Computed values

compound, symmetry, case, theory, remark, result, observed
PbCd2S3, Cc, -1.2% uniaxial strain along [010], PBEsol, -, mean electron effective mass 0.70 electron masses, -
BaPd2Ge2, I4/mmm, at 8 GPa, SevenNet-0 (machine-learned potential), -, volume 20 Å³ per atom, -
CuCrOS, Pm, -, PBEsol, -, formation energy -0.8 eV per atom, -
CdPbSSe, Pmm2, -, PET-OMat-S (machine-learned potential), -, shear modulus (Hill average) 15.00 GPa; Young's modulus (Hill average) 38.26 GPa, -
ZrMg2GeO6, R3, -, MACE-MPA-0 (machine-learned potential), -, bulk modulus 137 GPa, -
SnSi2O6, C222, -, SevenNet-0+D3(BJ) (machine-learned potential), -, formation energy -2.3 eV per atom, -
Pb3CdSTe3, Pmm2, -, PBEsol, -, mean electron effective mass 0.52 electron masses, -
BiSbSe2Te, R3m, "+1.5% biaxial strain in the (0001) plane, other dimensions held", PET-OMat-S+D3(BJ) (machine-learned potential), -, "energy relative to the unstrained cell 3.634 meV/atom; mean in-plane stress, positive in tension 1.320 GPa", -
WSiC2, P63mc, -2% biaxial strain in the (0001) plane, PBEsol, -, volume 11 Å³ per atom, -
NiReSb, F-43m, -, RPBE, -, formation energy 0.8 eV per atom, -
AlInSc4N6, C2/m, -2% uniaxial strain along [001], PBE, without LO-TO splitting, highest zone-center phonon frequency 677 cm⁻¹, -
ZnNSe3, C2/m, -, PBE+D3(BJ), -, density of states within about 0.2 eV of the Fermi level 0.243 states/eV per atom, -
mu-Fe7Nb6, R-3m, +2% biaxial strain in the (0001) plane, PBE, -, lattice constant a 4.964 Å; lattice constant c 26.20 Å; density 8.448 g/cm³; mean distance to the nearest neighbour 2.551 Å; shortest distance from Fe to its first shell of neighbours 2.430 Å; longest distance from Fe to its first shell of neighbours 2.945 Å, -
BAlP2, P3m1, -, PBE, -, volume 16 Å³ per atom, -
Pd4SiGe, P-6m2, -, MACE-MPA-0 (machine-learned potential), -, elastic constant C11 176.8 GPa; elastic constant C12 239.3 GPa; elastic constant C13 120.6 GPa; elastic constant C33 183.1 GPa; elastic constant C44 30.60 GPa, -
Cu (copper), Fm-3m, -, LDA, -, density of states within about 0.2 eV of the Fermi level 0.278 states/eV per atom; mean Fermi velocity 11.46 10⁵ m/s; shear modulus (Hill average) 65.78 GPa; Young's modulus (Hill average) 178.3 GPa; elastic constant C11 239.8 GPa; elastic constant C12 188.5 GPa, "shear modulus = 48 GPa (bulk), Young's modulus = 130 GPa (soft), C11 = 169 GPa (cubic, 298 K), C12 = 122 GPa"
Al4Nb3C6, R-3m, -, PBE, -, density of states within about 0.4 eV of the Fermi level 0.265 states/eV per atom, -
Li2CsCl3, Cmcm, -, rev-vdW-DF2, -, mean electron effective mass 0.43 electron masses, -
TiZr2TaSi8, Amm2, -, r2SCAN, -, formation energy -0.5 eV per atom, -
Mn2SrSi2O7, Cmcm, -, PBE+U, -, net magnetic moment 0.0 μB per atom, -
Rb4SnPtBr12, P-3m1, -, PBE, -, volume 40 Å³ per atom, -
MoHfC2, P4/mmm, on the lattice of TaMoC2, MACE-MPA-0 (machine-learned potential), -, lowest optical phonon at the zone centre (negative if imaginary) 139.8 cm⁻¹, -
Cu3CdO4, Cm, -, PET-OMat-S (machine-learned potential), -, bulk modulus 111 GPa, -
Sn2Ni2Cu3Ag, Pmm2, -0.75% uniaxial strain along [100], r2SCAN, -, volume 14 Å³ per atom, -
Pb4S3Se, Cmmm, -, PBE, -, longest distance from Se to its first shell of neighbours 3.070 Å, -
Ge3SO6, Cmcm, at 2 GPa, LDA, -, volume 13 Å³ per atom, -
SnGeTe2, R-3m, +0.8% biaxial strain in the (0001) plane, PBEsol, doubtful: the gap is so narrow that the bands may be crossed or inverted, theoretical band gap 0.1 eV, -
Lu2Ge2O5, P-3m1, at 4.5 GPa, HSE06@PBE, -, theoretical band gap 1.5 eV, -
Al5Rh, R-3c, -, MACE-MPA-0 (machine-learned potential), -, formation energy -0.3 eV per atom, -
P2TaNbO8, Pm, -, PBEsol, -, theoretical smallest direct gap 1.831 eV, -
Bi2Ni2TiSr, R3m, +0.8% biaxial strain in the (0001) plane, PBEsol, -, strain normal to the (0001) plane -0.848 %, -
orthorhombic BaI2, Pnma, -, LDA, -, volume 39 Å³ per atom, volume = 42.18 Å³/atom (diffraction)